Computed values

At the PET-OMat-S (machine-learned potential) level, ordered Cd0.4Mg0.6S0.8Te0.2 (R3m) shows an elastic tensor component C44 of 16.51 GPa, an isotropic Poisson ratio (VRH) of 0.340, a longitudinal wave speed cL in a polycrystal of 4.499 km s⁻¹, a speed of sound (shear waves, polycrystal) of 2.217 km s⁻¹ and an elastic Debye temperature θD of 249.7 K.
According to r2SCAN+rVV10, ZrTe2 (P-3m1) (+2.25% biaxial strain in the (0001) plane) has a volume of 31.9 A^3/atom.
At the DFT-r2SCAN level, Hf2N6NbTi3 (C2/m) (under biaxial strain of -1% in the (001) plane) shows a volume of 10.3 A^3/atom.
According to PBE+D3(BJ), ordered W0.5Mo0.5TaS4 (P3m1) (at a pressure of 3 GPa) has a dilatation ΔV/V of -4.680 %.
According to DFT-PBE, BrNV (Cmmm) has a net spin moment of 0.19 μB per atom.
According to PET-OMat-S (machine-learned potential), hcp Fe (P63/mmc) (remark: without LO-TO splitting) has a highest Γ-point phonon frequency of 294 cm⁻¹.
At the DFT-r2SCAN level, Li2Mg (Fd-3m) shows a DOS within ~0.2 eV of EF of 0.478 states/eV per atom.
At the DFT-PBEsol level, CdGe2O7Sn (C2) shows a volume of 13.0 A^3/atom.
According to PBE+D3(BJ), ordered WS0.25Se1.75 (P3m1) (ε_[1-100] = +1.2%, uniaxial) has a length of lattice vector a of 3.292 Å, a lattice parameter c of 25.37 Å, a crystallographic density Dx of 9.275 g/cm^3, an average distance from each atom to its closest neighbor of 2.515 Å, a shortest center-to-vertex distance in the Se coordination polyhedron of 2.533 Å and a longest Se bond length in the first coordination shell of 2.549 Å.
According to DFT-PBEsol, potassium sulphide (Pnma) has a volume of 29.9 A^3/atom. Experiment gives K2S (Fm-3m) a volume of 33.65 Å³/atom (diffraction).
At the DFT-PBE level, AsGaMo6 (Pm-3) (under biaxial strain of +1% in the (001) plane) shows a total energy per atom referenced to zero strain of 3.937 meV per atom and a mean biaxial stress (tension positive) of 4.336 GPa.
According to PET-OMAD-S+D3(BJ) (machine-learned potential), As3Sb (Pm) (at a pressure of 2 GPa) (remark: without LO-TO splitting) has a highest Γ-point phonon frequency of 203 cm⁻¹.